Relaxed structures from a DFT study of O on S's site in ZnS (F-43m)

They can include metastable forms and reference structures, such as a clean host or a free molecule. Learned potentials proposed many of the starting structures, and made any amorphous part.

A periodic cell (OS26Zn27), relaxed in r2SCAN:
54
Lattice="-8.0852 0 8.0852 0 8.0852 8.0852 -8.0852 8.0852 0" pbc="T T T"
Zn -8.085 5.402 2.696
Zn -10.77 8.086 2.695
S -4.043 4.038 4.04
S -6.726 6.775 4.004
S -9.393 9.439 4.005
Zn -8.086 2.702 5.398
Zn -2.693 2.695 5.39
Zn -10.778 5.395 5.389
Zn -5.392 5.397 5.388
Zn -13.472 8.087 5.396
Zn -8.086 8.087 5.382
S -9.43 6.736 6.739
S -4.041 6.74 6.74
S -6.734 9.431 6.732
S -9.428 12.125 6.741
S -6.724 4.001 6.776
S -12.162 9.439 6.774
Zn -10.769 2.702 8.082
Zn -13.471 5.402 8.082
Zn -8.085 5.385 8.082
Zn -2.694 5.396 8.091
Zn -10.785 8.088 8.082
Zn -5.393 8.095 8.089
Zn -8.079 10.781 8.087
Zn -16.016 8.24 8.233
Zn -13.617 10.637 8.229
S -9.392 4.002 9.442
S -6.735 6.732 9.432
S -12.161 6.773 9.439
O -14.819 9.429 9.434
S -9.433 9.432 9.432
S -4.035 9.431 9.433
S -12.165 12.085 9.424
S -6.736 12.13 9.431
S -9.39 14.86 9.422
Zn -13.619 8.236 10.63
Zn -16.025 10.64 10.636
Zn -10.778 5.396 10.775
Zn -8.078 8.095 10.774
Zn -10.786 10.787 10.781
Zn -5.393 10.781 10.774
Zn -13.471 13.472 10.78
S -9.426 6.74 12.125
S -12.165 9.423 12.087
S -6.734 9.431 12.131
S -14.829 12.087 12.088
S -9.429 12.125 12.127
S -12.126 14.822 12.126
Zn -8.079 5.396 13.474
Zn -10.778 8.096 13.473
Zn -13.47 10.788 13.466
S -12.124 12.126 14.825
S -9.391 9.421 14.862
S -14.827 14.858 14.86

A periodic cell (OS26Zn27, charge +2), relaxed in r2SCAN with forces of up to 0.17 eV/Å left:
54
Lattice="-8.0852 0 8.0852 0 8.0852 8.0852 -8.0852 8.0852 0" pbc="T T T"
Zn -10.791 8.083 2.73
Zn -2.935 5.631 2.988
Zn -5.188 7.888 2.97
Zn -8.218 10.92 3.3
S -4.005 3.973 4.035
S -6.807 6.768 4.03
S -9.502 9.358 4.238
Zn -5.357 5.428 5.312
Zn -2.735 8.049 5.314
Zn -5.393 0.006 5.388
Zn -10.769 5.387 5.407
Zn -8.083 8.039 5.55
Zn -10.839 10.773 5.565
Zn -5.338 10.782 5.553
Zn -8.074 13.538 5.562
S -6.732 4.062 6.506
S -4.053 6.741 6.707
S -12.219 9.405 6.848
S -6.727 9.42 6.812
S -9.452 12.146 6.813
S -9.434 6.643 6.854
Zn -5.558 2.767 7.991
Zn -7.933 5.299 8.017
Zn -2.737 5.434 8.128
Zn -10.75 8.111 8.111
Zn -5.374 8.067 8.127
Zn -8.093 10.785 8.128
Zn -5.414 13.446 8.112
O -7.392 1.995 8.767
S -8.553 3.151 9.148
S -12.14 6.744 9.449
S -6.74 6.675 9.436
S -3.987 9.428 9.434
S -12.248 12.105 9.394
S -9.417 14.938 9.398
S -9.445 9.435 9.461
S -6.746 12.133 9.456
Zn -8.065 8.085 10.729
Zn -10.821 10.832 10.71
Zn -5.389 10.762 10.727
Zn -8.131 13.518 10.708
Zn -13.461 13.493 10.812
S -9.481 12.175 12.043
S -9.365 6.694 12.124
S -6.704 9.395 12.068
S -12.159 9.501 12.121
S -12.119 14.814 12.168
S -14.74 12.196 12.324
Zn -8.101 10.795 13.274
S -9.457 9.421 14.59
S -12.032 12.129 14.941
S -14.797 14.911 14.936
Zn -8.162 8.249 16.075
Zn -10.688 10.628 16.102

A periodic cell (OS26Zn27, charge -2), relaxed in r2SCAN with forces of up to 0.20 eV/Å left:
54
Lattice="-8.0852 0 8.0852 0 8.0852 8.0852 -8.0852 8.0852 0" pbc="T T T"
Zn -5.38 2.701 2.69
Zn -8.089 5.414 2.694
Zn -10.751 8.074 2.694
S -4.031 4.039 4.037
S -6.72 6.751 4.012
S -9.402 9.433 4.008
Zn -8.079 2.698 5.415
Zn -5.41 5.389 5.38
Zn -13.46 8.076 5.406
Zn -8.088 8.074 5.355
Zn -10.77 10.743 5.379
S -9.418 6.718 6.735
S -4.032 6.73 6.727
S -12.142 9.436 6.749
S -6.733 9.425 6.723
S -9.428 12.126 6.724
S -6.702 3.999 6.759
Zn -10.737 2.697 8.072
Zn -8.076 5.344 8.072
Zn -13.46 5.416 8.065
Zn -10.798 8.077 8.064
Zn -5.382 8.082 8.074
Zn -8.084 10.787 8.07
Zn -10.772 13.473 8.107
Zn -15.968 8.252 8.275
Zn -13.64 10.566 8.257
S -9.391 3.999 9.447
S -6.73 6.723 9.423
S -12.137 6.75 9.432
O -14.808 9.417 9.424
S -9.43 9.425 9.421
S -4.03 9.425 9.426
S -12.151 12.085 9.398
S -6.73 12.128 9.422
S -9.404 14.839 9.413
Zn -13.659 8.252 10.575
Zn -15.987 10.567 10.597
Zn -10.771 5.386 10.74
Zn -8.08 8.083 10.772
Zn -10.806 10.785 10.772
Zn -13.466 13.431 10.768
S -9.426 6.731 12.12
S -12.143 9.409 12.092
S -6.727 9.425 12.123
S -14.838 12.085 12.084
S -9.425 12.11 12.121
S -12.128 14.805 12.113
Zn -13.466 10.784 13.43
Zn -10.773 8.107 13.466
Zn -16.13 13.472 13.464
Zn -10.775 13.471 13.466
S -9.398 9.406 14.838
S -12.119 12.108 14.814
S -14.826 14.838 14.834

A periodic cell (OS26Zn27, charge -1, atomic moments summing to 0.5 μB), relaxed in r2SCAN with forces of up to 0.10 eV/Å left:
54
Lattice="-8.0852 0 8.0852 0 8.0852 8.0852 -8.0852 8.0852 0" pbc="T T T"
Zn -5.391 2.699 2.691
Zn -8.092 5.41 2.694
Zn -10.765 8.084 2.696
S -4.043 4.042 4.04
S -6.729 6.763 4.009
S -9.405 9.441 4.008
Zn -8.087 2.703 5.407
Zn -5.408 5.394 5.385
Zn -13.471 8.083 5.401
Zn -8.093 8.085 5.367
Zn -10.781 10.763 5.386
S -9.431 6.729 6.735
S -4.04 6.735 6.733
S -6.739 9.43 6.728
S -9.434 12.129 6.732
S -6.72 4.004 6.768
S -12.159 9.44 6.761
Zn -10.759 2.701 8.078
Zn -13.472 5.41 8.074
Zn -8.088 5.367 8.078
Zn -10.798 8.085 8.072
Zn -5.392 8.089 8.081
Zn -8.088 10.786 8.078
Zn -10.781 13.478 8.101
Zn -13.641 10.598 8.246
Zn -16.001 8.246 8.251
S -9.399 4.004 9.446
S -6.738 6.729 9.428
S -12.156 6.763 9.436
O -14.825 9.413 9.425
S -9.437 9.429 9.427
S -4.039 9.43 9.429
S -12.165 12.088 9.411
S -6.738 12.129 9.427
S -9.404 14.851 9.418
Zn -13.65 8.246 10.598
Zn -16.007 10.598 10.607
Zn -10.781 5.393 10.759
Zn -8.085 8.089 10.774
Zn -10.804 10.788 10.776
Zn -13.475 13.452 10.777
S -9.434 6.736 12.126
S -12.161 9.416 12.09
S -6.738 9.429 12.128
S -14.842 12.089 12.087
S -9.431 12.119 12.123
S -12.131 14.816 12.12
Zn -13.475 10.788 13.446
Zn -10.783 8.104 13.47
Zn -16.152 13.478 13.47
Zn -10.782 13.475 13.47
S -9.401 9.416 14.849
S -12.128 12.118 14.82
S -14.833 14.85 14.847

A periodic cell (OS63Zn64), relaxed in r2SCAN:
128
Lattice="-10.7802 0 10.7802 0 10.7802 10.7802 -10.7802 10.7802 0" pbc="T T T"
Zn -5.391 5.39 0.002
Zn -5.387 2.693 2.692
Zn -8.087 5.394 2.693
Zn -10.782 8.095 2.697
Zn -13.465 10.779 2.696
S -4.038 4.037 4.039
S -6.741 6.74 4.04
S -9.426 9.486 3.988
S -12.073 12.132 3.989
Zn -5.391 0.003 5.39
Zn -8.087 2.693 5.393
Zn -10.778 5.39 5.39
Zn -5.39 5.391 5.391
Zn -13.474 8.087 5.389
Zn -8.094 8.113 5.363
Zn -2.695 8.085 5.391
Zn -10.782 10.779 5.381
Zn -13.448 13.467 5.364
S -6.741 4.037 6.743
S -9.426 6.736 6.738
S -4.042 6.736 6.738
S -12.125 9.433 6.736
S -6.741 9.435 6.734
S -14.822 12.132 6.738
S -9.432 12.126 6.73
S -12.123 14.817 6.734
Zn -10.782 2.697 8.096
Zn -13.474 5.389 8.086
Zn -8.094 5.364 8.112
Zn -2.695 5.391 8.085
Zn -16.171 8.087 8.086
Zn -10.777 8.086 8.086
Zn -5.39 8.085 8.085
Zn -18.865 10.779 8.095
Zn -13.475 10.783 8.086
Zn -8.087 10.783 8.082
Zn -16.197 13.467 8.112
Zn -10.778 13.473 8.082
Zn -5.39 13.473 8.086
Zn -8.088 16.171 8.086
S -12.125 6.733 9.435
S -6.741 6.732 9.437
S -14.825 9.433 9.436
S -9.43 9.432 9.434
S -4.038 9.435 9.437
S -12.126 12.129 9.434
S -6.738 12.123 9.434
S -14.827 14.818 9.437
S -9.435 14.82 9.434
S -12.124 17.521 9.437
S -9.426 3.986 9.487
S -17.572 12.133 9.487
Zn -13.465 2.697 10.778
Zn -10.782 5.38 10.778
Zn -18.864 8.095 10.778
Zn -13.475 8.086 10.783
Zn -8.087 8.083 10.783
Zn -16.18 10.78 10.779
Zn -10.78 10.781 10.78
Zn -5.387 10.783 10.782
Zn -13.478 13.474 10.783
Zn -8.085 13.476 10.78
Zn -16.197 16.144 10.79
Zn -10.778 16.174 10.782
Zn -13.448 18.894 10.79
Zn -21.403 10.939 10.938
Zn -19.02 13.321 10.935
S -12.073 3.987 12.134
S -14.823 6.736 12.134
S -9.433 6.728 12.128
S -12.126 9.432 12.131
S -6.738 9.432 12.126
S -17.572 9.486 12.134
O -20.212 12.124 12.128
S -14.829 12.126 12.129
S -9.432 12.127 12.128
S -4.034 12.126 12.127
S -17.572 14.766 12.122
S -12.127 14.821 12.126
S -6.738 14.82 12.13
S -14.822 17.516 12.122
S -9.433 17.524 12.128
S -12.072 20.266 12.122
Zn -19.023 10.938 13.318
Zn -21.406 13.321 13.321
Zn -13.449 5.365 13.467
Zn -16.198 8.113 13.467
Zn -10.778 8.083 13.473
Zn -5.391 8.086 13.473
Zn -13.478 10.783 13.473
Zn -8.085 10.781 13.475
Zn -16.18 13.477 13.477
Zn -10.781 13.476 13.476
Zn -18.864 16.161 13.477
Zn -13.475 16.171 13.473
S -12.123 6.732 14.819
S -14.827 9.435 14.82
S -9.435 9.432 14.822
S -17.573 12.12 14.768
S -12.127 12.123 14.822
S -6.738 12.129 14.822
S -20.218 14.766 14.769
S -14.825 14.818 14.821
S -9.43 14.82 14.822
S -17.52 17.513 14.821
S -12.125 17.519 14.821
S -14.82 20.214 14.821
Zn -16.198 10.79 16.143
Zn -21.551 16.144 16.144
Zn -8.088 8.086 16.17
Zn -10.778 10.783 16.174
Zn -18.863 13.478 16.161
Zn -13.475 13.473 16.17
Zn -16.171 16.169 16.169
S -12.123 9.435 17.522
S -14.822 12.12 17.518
S -9.433 12.127 17.526
S -17.519 14.819 17.516
S -12.125 14.818 17.521
S -20.219 17.517 17.518
S -14.822 17.516 17.518
S -17.52 20.214 17.521
Zn -13.448 10.789 18.893
Zn -21.551 18.894 18.893
S -14.82 14.819 20.215
S -17.519 17.519 20.215
S -12.073 12.119 20.268
S -20.219 20.266 20.269

A periodic cell (OS63Zn64, charge -1, atomic moments summing to 0.5 μB), relaxed in r2SCAN:
128
Lattice="-10.7802 0 10.7802 0 10.7802 10.7802 -10.7802 10.7802 0" pbc="T T T"
Zn -5.383 2.693 2.693
Zn -8.089 5.398 2.692
Zn -10.784 8.105 2.697
Zn -13.458 10.778 2.697
S -4.039 4.038 4.04
S -6.741 6.74 4.04
S -9.426 9.471 4.001
S -12.089 12.131 4.002
Zn -8.088 2.693 5.397
Zn -10.78 5.392 5.393
Zn -5.392 5.389 5.389
Zn -13.475 8.087 5.389
Zn -8.103 8.112 5.363
Zn -16.168 10.781 5.393
Zn -10.783 10.778 5.37
Zn -13.45 13.456 5.365
S -6.74 4.038 6.742
S -9.429 6.736 6.738
S -4.043 6.738 6.738
S -12.127 9.43 6.738
S -6.742 9.435 6.735
S -14.823 12.129 6.738
S -9.432 12.126 6.73
S -12.126 14.818 6.734
Zn -10.782 2.697 8.11
Zn -13.474 5.389 8.086
Zn -8.103 5.364 8.111
Zn -16.171 8.086 8.086
Zn -10.781 8.083 8.084
Zn -5.393 8.088 8.087
Zn -18.863 10.778 8.103
Zn -13.478 10.781 8.082
Zn -8.089 10.785 8.079
Zn -16.196 13.456 8.11
Zn -10.778 13.473 8.077
Zn -13.474 16.169 8.086
S -12.125 6.732 9.435
S -6.741 6.733 9.436
S -14.822 9.43 9.433
S -9.431 9.432 9.434
S -4.04 9.434 9.436
S -12.127 12.128 9.434
S -6.739 12.125 9.434
S -14.827 14.818 9.435
S -9.435 14.82 9.434
S -12.125 17.52 9.435
S -9.419 3.994 9.477
S -17.558 12.131 9.472
Zn -13.451 2.697 10.779
Zn -16.168 5.392 10.781
Zn -10.781 5.363 10.779
Zn -18.864 8.105 10.776
Zn -13.476 8.083 10.78
Zn -8.089 8.079 10.784
Zn -16.189 10.778 10.777
Zn -10.781 10.78 10.779
Zn -5.385 10.784 10.784
Zn -13.483 13.473 10.782
Zn -8.085 13.477 10.779
Zn -16.197 16.143 10.798
Zn -10.778 16.178 10.783
Zn -13.449 18.891 10.798
Zn -21.385 10.944 10.957
Zn -19.035 13.286 10.95
S -12.084 3.994 12.141
S -14.822 6.736 12.132
S -9.433 6.727 12.127
S -12.126 9.432 12.13
S -6.739 9.432 12.126
S -17.559 9.471 12.133
O -20.213 12.112 12.126
S -14.83 12.126 12.128
S -9.433 12.127 12.128
S -4.036 12.126 12.127
S -17.563 14.775 12.114
S -12.127 14.82 12.125
S -6.739 14.82 12.13
S -14.824 17.516 12.123
S -9.433 17.523 12.128
S -12.088 20.251 12.12
Zn -19.043 10.943 13.294
Zn -21.392 13.286 13.304
Zn -13.449 5.364 13.458
Zn -16.198 8.112 13.457
Zn -10.777 8.079 13.471
Zn -13.481 10.785 13.471
Zn -8.084 10.78 13.476
Zn -16.197 13.477 13.476
Zn -10.781 13.477 13.475
Zn -18.865 16.144 13.476
Zn -13.479 16.172 13.474
Zn -16.17 18.862 13.475
S -12.125 6.733 14.82
S -14.826 9.435 14.819
S -9.434 9.432 14.822
S -17.563 12.112 14.777
S -12.126 12.125 14.822
S -6.738 12.128 14.822
S -20.227 14.774 14.777
S -14.825 14.817 14.821
S -9.43 14.82 14.822
S -17.521 17.512 14.82
S -12.128 17.515 14.823
S -14.824 20.21 14.822
Zn -16.198 10.796 16.142
Zn -18.865 13.477 16.143
Zn -21.543 16.143 16.143
Zn -13.474 8.088 16.168
Zn -10.777 10.784 16.176
Zn -13.477 13.476 16.171
Zn -16.172 16.169 16.168
Zn -18.866 18.862 16.171
S -12.124 9.434 17.521
S -14.823 12.122 17.517
S -9.433 12.126 17.525
S -17.52 14.817 17.515
S -12.126 14.818 17.52
S -20.217 17.516 17.517
S -14.823 17.515 17.517
S -17.519 20.21 17.517
Zn -13.449 10.796 18.891
Zn -16.17 13.476 18.864
Zn -18.866 16.172 18.862
Zn -21.543 18.891 18.891
S -14.821 14.818 20.214
S -17.518 17.515 20.213
S -12.085 12.112 20.256
S -20.221 20.252 20.253

A periodic cell (OS26Zn27), relaxed in HSE06 with forces of up to 0.13 eV/Å left:
54
Lattice="-8.0852 0 8.0852 0 8.0852 8.0852 -8.0852 8.0852 0" pbc="T T T"
Zn -8.085 5.402 2.696
Zn -10.77 8.086 2.695
S -4.043 4.038 4.04
S -6.726 6.775 4.004
S -9.393 9.439 4.005
Zn -8.086 2.702 5.398
Zn -2.693 2.695 5.39
Zn -10.778 5.395 5.389
Zn -5.392 5.397 5.388
Zn -13.472 8.087 5.396
Zn -8.086 8.087 5.382
S -9.43 6.736 6.739
S -4.041 6.74 6.74
S -6.734 9.431 6.732
S -9.428 12.125 6.741
S -6.724 4.001 6.776
S -12.162 9.439 6.774
Zn -10.769 2.702 8.082
Zn -13.471 5.402 8.082
Zn -8.085 5.385 8.082
Zn -2.694 5.396 8.091
Zn -10.785 8.088 8.082
Zn -5.393 8.095 8.089
Zn -8.079 10.781 8.087
Zn -16.016 8.24 8.233
Zn -13.617 10.637 8.229
S -9.392 4.002 9.442
S -6.735 6.732 9.432
S -12.161 6.773 9.439
O -14.819 9.429 9.434
S -9.433 9.432 9.432
S -4.035 9.431 9.433
S -12.165 12.085 9.424
S -6.736 12.13 9.431
S -9.39 14.86 9.422
Zn -13.619 8.236 10.63
Zn -16.025 10.64 10.636
Zn -10.778 5.396 10.775
Zn -8.078 8.095 10.774
Zn -10.786 10.787 10.781
Zn -5.393 10.781 10.774
Zn -13.471 13.472 10.78
S -9.426 6.74 12.125
S -12.165 9.423 12.087
S -6.734 9.431 12.131
S -14.829 12.087 12.088
S -9.429 12.125 12.127
S -12.126 14.822 12.126
Zn -8.079 5.396 13.474
Zn -10.778 8.096 13.473
Zn -13.47 10.788 13.466
S -12.124 12.126 14.825
S -9.391 9.421 14.862
S -14.827 14.858 14.86

A periodic cell (OS26Zn27, charge -1, net moment 1 μB), relaxed in HSE06:
54
Lattice="-8.0852 0 8.0852 0 8.0852 8.0852 -8.0852 8.0852 0" pbc="T T T"
Zn -5.389 2.701 2.691
Zn -8.092 5.416 2.695
Zn -10.76 8.085 2.696
S -4.041 4.042 4.039
S -6.722 6.764 4.01
S -9.404 9.447 4.009
Zn -8.086 2.702 5.413
Zn -5.408 5.394 5.384
Zn -13.47 8.085 5.407
Zn -8.092 8.086 5.361
Zn -10.781 10.761 5.384
S -9.428 6.731 6.737
S -4.045 6.736 6.734
S -6.739 9.429 6.728
S -9.436 12.125 6.732
S -6.714 4.006 6.766
S -12.157 9.447 6.762
Zn -10.753 2.702 8.08
Zn -13.472 5.415 8.073
Zn -8.087 5.361 8.079
Zn -10.804 8.085 8.073
Zn -5.394 8.089 8.082
Zn -8.088 10.786 8.077
Zn -10.781 13.479 8.097
Zn -15.995 8.252 8.257
Zn -13.647 10.593 8.254
S -6.739 6.728 9.428
S -12.156 6.764 9.444
O -14.823 9.413 9.427
S -9.438 9.43 9.426
S -4.038 9.429 9.429
S -12.161 12.091 9.403
S -6.738 12.131 9.428
S -9.406 14.849 9.412
S -9.399 4.006 9.453
Zn -13.653 8.254 10.596
Zn -15.998 10.593 10.603
Zn -10.782 5.394 10.757
Zn -8.086 8.09 10.773
Zn -10.811 10.786 10.774
Zn -13.477 13.446 10.774
S -9.432 6.734 12.121
S -12.158 9.409 12.095
S -6.737 9.429 12.128
S -14.848 12.092 12.09
S -9.433 12.116 12.121
S -12.134 14.814 12.119
Zn -13.478 10.787 13.44
Zn -10.781 8.098 13.469
Zn -16.155 13.478 13.471
Zn -10.781 13.477 13.47
S -9.404 9.409 14.848
S -12.13 12.116 14.817
S -14.839 14.848 14.845

A periodic cell (OS26Zn27, charge +2), relaxed in HSE06 with forces of up to 0.26 eV/Å left:
54
Lattice="-8.0852 0 8.0852 0 8.0852 8.0852 -8.0852 8.0852 0" pbc="T T T"
Zn -10.788 8.084 2.73
Zn -2.936 5.632 2.989
Zn -5.2 7.898 2.962
Zn -8.218 10.922 3.299
S -4.013 3.969 4.038
S -6.809 6.768 4.032
S -9.504 9.358 4.244
Zn -5.362 5.426 5.314
Zn -5.387 0.003 5.388
Zn -10.768 5.386 5.412
Zn -8.081 8.037 5.555
Zn -10.842 10.776 5.568
Zn -5.333 10.777 5.564
Zn -8.075 13.538 5.566
S -6.733 4.05 6.506
S -4.049 6.74 6.695
S -12.226 9.417 6.85
S -6.729 9.419 6.818
S -9.453 12.146 6.813
S -9.428 6.639 6.859
Zn -8.163 0.165 8.004
Zn -5.56 2.77 8.008
Zn -7.914 5.305 8.018
Zn -2.61 10.608 8.015
Zn -2.737 5.434 8.116
Zn -10.754 8.111 8.101
Zn -5.366 8.062 8.114
Zn -8.094 10.788 8.124
Zn -5.415 13.448 8.1
O -7.393 1.995 8.77
S -8.549 3.146 9.132
S -12.144 6.745 9.443
S -6.731 6.69 9.438
S -9.445 9.433 9.449
S -3.998 9.423 9.44
S -12.235 12.111 9.395
S -6.742 12.135 9.448
S -9.421 14.928 9.399
Zn -8.065 8.09 10.731
Zn -10.819 10.825 10.707
Zn -5.397 10.76 10.73
Zn -8.126 13.514 10.707
Zn -13.466 13.486 10.812
S -9.491 12.182 12.037
S -9.36 6.703 12.13
S -6.705 9.394 12.079
S -12.16 9.505 12.122
S -12.117 14.809 12.161
S -14.735 12.193 12.336
Zn -8.107 10.8 13.268
Zn -10.819 8.056 13.4
S -9.445 9.421 14.589
S -12.025 12.125 14.946
S -14.804 14.919 14.934

A periodic cell (OS26Zn27, charge -2), relaxed in HSE06 with forces of up to 0.11 eV/Å left:
54
Lattice="-8.0852 0 8.0852 0 8.0852 8.0852 -8.0852 8.0852 0" pbc="T T T"
Zn -5.375 2.703 2.692
Zn -8.085 5.422 2.691
Zn -10.744 8.078 2.694
S -4.026 4.043 4.038
S -6.713 6.749 4.019
S -9.405 9.44 4.013
Zn -8.087 8.079 5.349
Zn -8.077 2.696 5.422
Zn -5.409 5.387 5.38
Zn -13.461 8.078 5.409
Zn -10.773 10.742 5.38
S -9.418 6.72 6.733
S -4.032 6.728 6.725
S -12.139 9.438 6.748
S -6.731 9.424 6.724
S -9.43 12.128 6.72
S -6.699 4.005 6.757
Zn -10.731 2.696 8.076
Zn -8.078 5.34 8.075
Zn -13.464 5.421 8.067
Zn -10.802 8.079 8.066
Zn -5.381 8.08 8.072
Zn -8.086 10.789 8.065
Zn -10.772 13.472 8.105
Zn -15.962 8.257 8.281
Zn -13.646 10.561 8.263
S -12.136 6.749 9.437
S -6.729 6.722 9.422
O -14.807 9.417 9.424
S -9.426 9.426 9.421
S -4.032 9.425 9.424
S -12.148 12.091 9.394
S -6.731 12.123 9.424
S -9.409 14.836 9.407
S -9.395 4.003 9.453
Zn -13.665 8.258 10.57
Zn -15.978 10.56 10.588
Zn -10.771 5.388 10.739
Zn -8.082 8.078 10.772
Zn -10.815 10.782 10.769
Zn -13.469 13.426 10.77
S -9.427 6.726 12.121
S -12.139 9.401 12.101
S -6.729 9.425 12.119
S -14.845 12.089 12.089
S -9.421 12.107 12.116
S -12.126 14.806 12.113
Zn -13.47 10.783 13.424
Zn -10.771 8.102 13.465
Zn -16.13 13.473 13.465
Zn -10.773 13.467 13.465
S -9.404 9.401 14.834
S -12.122 12.106 14.816
S -14.831 14.837 14.83

A periodic cell (OS26Zn27, charge +2), relaxed in DD-RSH-CAM:
54
Lattice="-8.0852 0 8.0852 0 8.0852 8.0852 -8.0852 8.0852 0" pbc="T T T"
Zn -10.787 8.079 2.74
Zn -2.915 5.611 2.944
Zn -5.233 7.93 2.927
Zn -8.22 10.923 3.323
S -4.004 3.967 4.019
S -6.815 6.769 4.021
S -9.515 9.352 4.26
Zn -5.357 5.423 5.3
Zn -5.397 0.01 5.388
Zn -10.76 5.375 5.411
Zn -8.08 8.025 5.559
Zn -10.858 10.778 5.574
Zn -5.32 10.776 5.565
Zn -8.075 13.554 5.573
S -6.732 4.056 6.506
S -4.051 6.743 6.69
S -6.724 9.42 6.815
S -9.452 12.148 6.809
S -9.429 6.631 6.864
S -12.232 9.41 6.86
Zn -8.14 0.199 8.021
Zn -5.593 2.747 8.021
Zn -7.925 5.29 8.031
Zn -2.596 10.617 8.031
Zn -2.738 5.435 8.115
Zn -10.749 8.108 8.101
Zn -5.363 8.055 8.117
Zn -8.095 10.785 8.124
Zn -5.412 13.442 8.103
O -7.394 1.999 8.799
S -8.53 3.13 9.147
S -6.727 6.673 9.436
S -12.152 6.757 9.437
S -3.986 9.418 9.435
S -12.26 12.112 9.378
S -9.42 14.951 9.382
S -9.447 9.437 9.459
S -6.747 12.136 9.454
Zn -8.059 8.083 10.723
Zn -10.829 10.835 10.697
Zn -5.391 10.755 10.722
Zn -8.136 13.522 10.697
Zn -13.462 13.484 10.825
S -9.484 12.177 12.03
S -9.355 6.692 12.107
S -6.709 9.401 12.068
S -12.159 9.508 12.11
S -12.118 14.813 12.181
S -14.73 12.206 12.35
Zn -8.108 10.8 13.276
Zn -10.813 8.048 13.385
S -9.451 9.421 14.591
S -14.797 14.926 14.949
S -12.016 12.125 14.954

A periodic cell (OS26Zn27), relaxed in DD-RSH-CAM with forces of up to 0.16 eV/Å left:
54
Lattice="-8.0852 0 8.0852 0 8.0852 8.0852 -8.0852 8.0852 0" pbc="T T T"
Zn -5.389 2.697 2.693
Zn -8.084 5.406 2.695
Zn -10.766 8.09 2.696
S -4.039 4.044 4.042
S -6.717 6.781 3.996
S -9.384 9.451 3.997
Zn -8.084 2.702 5.403
Zn -10.778 5.394 5.389
Zn -5.397 5.395 5.389
Zn -13.471 8.088 5.4
Zn -8.083 8.089 5.376
Zn -10.78 10.774 5.388
S -9.426 6.738 6.738
S -4.041 6.737 6.738
S -6.735 9.433 6.732
S -9.431 12.126 6.735
S -6.715 3.996 6.785
S -12.17 9.449 6.784
Zn -10.763 2.701 8.083
Zn -13.471 5.407 8.082
Zn -8.084 5.38 8.083
Zn -10.79 8.087 8.083
Zn -5.391 8.092 8.086
Zn -8.081 10.783 8.086
Zn -10.776 13.481 8.091
Zn -16.005 8.251 8.248
Zn -13.633 10.623 8.245
S -6.734 6.731 9.432
O -14.82 9.427 9.431
S -9.435 9.432 9.433
S -4.036 9.432 9.431
S -12.17 12.083 9.411
S -6.733 12.131 9.433
S -9.386 14.868 9.416
S -9.381 3.994 9.453
S -12.172 6.784 9.452
Zn -13.636 8.252 10.618
Zn -16.006 10.622 10.62
Zn -10.778 5.396 10.768
Zn -8.08 8.091 10.776
Zn -10.792 10.787 10.78
Zn -13.473 13.464 10.78
S -9.43 6.737 12.126
S -12.168 9.412 12.081
S -6.736 9.432 12.132
S -14.841 12.082 12.083
S -9.428 12.125 12.126
S -12.126 14.821 12.124
Zn -10.777 8.097 13.476
Zn -13.472 10.785 13.459
Zn -16.16 13.482 13.476
S -12.127 12.123 14.823
S -9.382 9.414 14.869
S -14.837 14.869 14.868

A periodic cell (OS26Zn27, charge -1, net moment 1 μB), relaxed in DD-RSH-CAM:
54
Lattice="-8.0852 0 8.0852 0 8.0852 8.0852 -8.0852 8.0852 0" pbc="T T T"
Zn -5.387 2.704 2.694
Zn -8.091 5.413 2.692
Zn -10.762 8.086 2.694
S -4.038 4.045 4.042
S -6.725 6.77 4.005
S -9.399 9.445 4.002
Zn -8.086 2.699 5.41
Zn -5.414 5.392 5.385
Zn -13.472 8.085 5.404
Zn -8.092 8.086 5.365
Zn -10.781 10.754 5.385
S -9.431 6.729 6.735
S -4.04 6.733 6.73
S -6.739 9.432 6.733
S -9.437 12.132 6.728
S -6.715 3.999 6.772
S -12.164 9.445 6.766
Zn -10.755 2.698 8.08
Zn -13.474 5.414 8.075
Zn -8.086 5.363 8.08
Zn -10.801 8.086 8.073
Zn -5.39 8.086 8.077
Zn -8.092 10.789 8.075
Zn -10.782 13.476 8.105
Zn -15.977 8.269 8.276
Zn -13.665 10.574 8.273
S -6.738 6.733 9.427
S -12.161 6.771 9.441
O -14.821 9.413 9.429
S -9.434 9.43 9.428
S -4.043 9.431 9.429
S -12.17 12.085 9.406
S -6.738 12.127 9.427
S -9.4 14.857 9.412
S -9.394 3.999 9.45
Zn -13.669 8.268 10.58
Zn -15.98 10.574 10.584
Zn -10.781 5.392 10.751
Zn -8.088 8.085 10.777
Zn -10.807 10.785 10.773
Zn -13.478 13.449 10.775
S -9.437 6.734 12.126
S -12.165 9.411 12.085
S -6.737 9.431 12.124
S -14.845 12.084 12.082
S -9.432 12.12 12.123
S -12.131 14.816 12.12
Zn -13.477 10.785 13.444
Zn -10.782 8.106 13.47
Zn -16.146 13.477 13.468
Zn -10.782 13.474 13.469
S -12.129 12.12 14.819
S -9.395 9.408 14.855
S -14.84 14.857 14.851
